## CBTSe (BaCu2SnSe4) in Ama2
GGA-PBE results
unit cell dimension a: 11.23 Å
b lattice parameter: 11.45 Å
c lattice constant: 6.853 Å
density: 5.268 g/cm^3
average nearest-neighbour interatomic distance: 2.595 Å
distance from tin to the closest atom in its first coordination shell: 2.594 Å
experiment: a = 11.101 Å (single crystal, 296 K, single-crystal X-ray diffraction, on the paper's own axes), density 5.555 g/cm³ (orthorhombic, X-ray density)